formula & symmetry & functional & result & expt. \\
\hline
Nd$_3$NiAlS$_7$ & P6$_3$ & r2SCAN and HSE06 & high-frequency dielectric constant ε$_∞$ 6.34; ionic dielectric constant 8.30; refraction index 2.52; birefringence 0.021; sub-bandgap reflectance 0.186; α$_{el}$ 40.0 Å³ per formula unit & - \\
Sr2Ca2P2O & I4/mmm & DFT-HSE06 & high-frequency dielectric constant ε$_∞$ 6.12; refraction index 2.47; birefringence 0.068; sub-bandgap reflectance 0.180; α$_{el}$ 24.8 Å³ per formula unit & - \\
NH$_4$MnAs$_3$S$_6$ & R3 & r2SCAN and PBEsol+U & high-frequency dielectric constant ε$_∞$ 6.50; ionic dielectric constant 4.60; refraction index 2.55; birefringence 0.230; sub-bandgap reflectance 0.191; α$_{el}$ 42.5 Å³ per formula unit & - \\
Fe$_2$Ti$_2$O$_7$ & C2/m & r2SCAN+U and HSE06 & high-frequency dielectric constant ε$_∞$ 4.75; ionic dielectric constant 15.0; refraction index 2.18; birefringence 0.130; sub-bandgap reflectance 0.138; α$_{el}$ 17.9 Å³ per formula unit & - \\
Ba$_3$Fe$_2$TeO$_9$ & P6$_3$mc & r2SCAN+U and HSE06 & high-frequency dielectric constant ε$_∞$ 4.38; ionic dielectric constant 17.7; refraction index 2.09; birefringence 0.048; sub-bandgap reflectance 0.125; α$_{el}$ 26.1 Å³ per formula unit & - \\
CaV2O4 & P21/c & DFT-HSE06 & high-frequency dielectric constant ε$_∞$ 4.69; refraction index 2.17; birefringence 0.083; sub-bandgap reflectance 0.136; α$_{el}$ 9.76 Å³ per formula unit & - \\
calcite-type indium borate & - & DFT-r2SCAN & high-frequency dielectric constant ε$_∞$ 3.42; ionic dielectric constant 6.02; refraction index 1.85; birefringence 0.109; sub-bandgap reflectance 0.089; α$_{el}$ 5.60 Å³ per formula unit & refractive index 1.7756 (at 589.3 nm, along c, minimum-deviation prism) \\
rhombohedral neodymium oxyfluoride & - & DFT-HSE06 & high-frequency dielectric constant ε$_∞$ 3.21; refraction index 1.79; birefringence 0.066; sub-bandgap reflectance 0.080; α$_{el}$ 4.54 Å³ per formula unit & NdOF (phase not stated): refractive index 1.82 (at 589 nm) \\
O′3-type Na$_3$Co$_2$SbO$_6$ & - & r2SCAN+U and HSE06 & high-frequency dielectric constant ε$_∞$ 3.37; ionic dielectric constant 5.22; refraction index 1.83; birefringence 0.211; sub-bandgap reflectance 0.087; α$_{el}$ 14.0 Å³ per formula unit & - \\
NbVF6 & P-1 & r2SCAN+U and HSE06 & high-frequency dielectric constant ε$_∞$ 2.87; ionic dielectric constant 2.57; refraction index 1.69; birefringence 0.062; sub-bandgap reflectance 0.066; α$_{el}$ 10.6 Å³ per formula unit & - \\
C$_9$H$_{20}$Br$_5$N & I$\bar{4}$ & DFT-HSE06 & high-frequency dielectric constant ε$_∞$ 2.99; refraction index 1.73; birefringence 0.041; sub-bandgap reflectance 0.072; α$_{el}$ 38.0 Å³ per formula unit & - \\
KSrAsO$_4$·8H$_2$O & I4$_1$md & DFT-r2SCAN & high-frequency dielectric constant ε$_∞$ 2.31; ionic dielectric constant 2.71; refraction index 1.52; birefringence 0.017; sub-bandgap reflectance 0.043; α$_{el}$ 21.5 Å³ per formula unit & - \\
ZnFeGaO$_4$ & Imma & DFT-HSE06 & high-frequency dielectric constant ε$_∞$ 4.19; refraction index 2.05; birefringence 0.061; sub-bandgap reflectance 0.118; α$_{el}$ 9.09 Å³ per formula unit & - \\
CaMg$_2$S$_3$ & P$\bar{3}$m1 & DFT-HSE06 & high-frequency dielectric constant ε$_∞$ 4.84; refraction index 2.20; birefringence 0.006; sub-bandgap reflectance 0.140; α$_{el}$ 15.6 Å³ per formula unit & - \\
MgNiFe₄O₈ & #12 & DFT-HSE06 & high-frequency dielectric constant ε$_∞$ 5.02; refraction index 2.24; birefringence 0.050; sub-bandgap reflectance 0.146; α$_{el}$ 20.0 Å³ per formula unit & - \\
NiTa2O6 & P42/mnm & PBEsol+U & high-frequency dielectric constant ε$_∞$ 5.66; ionic dielectric constant 25.0; refraction index 2.38; birefringence 0.113; sub-bandgap reflectance 0.166; α$_{el}$ 14.8 Å³ per formula unit & - \\